When Ti4Al3Ru in Im-3m is calculated with PET-OMat-S (machine-learned potential), the softest optical mode frequency at q = 0 (negative if unstable) is -101.6 1/cm.
We ran DFT (PBEsol) on rock salt CuCl and found that its bulk modulus B0 is 75 GPa. In the lab, CuCl (F-43m) shows a bulk modulus of 38.1 GPa (powder, high-pressure neutron diffraction).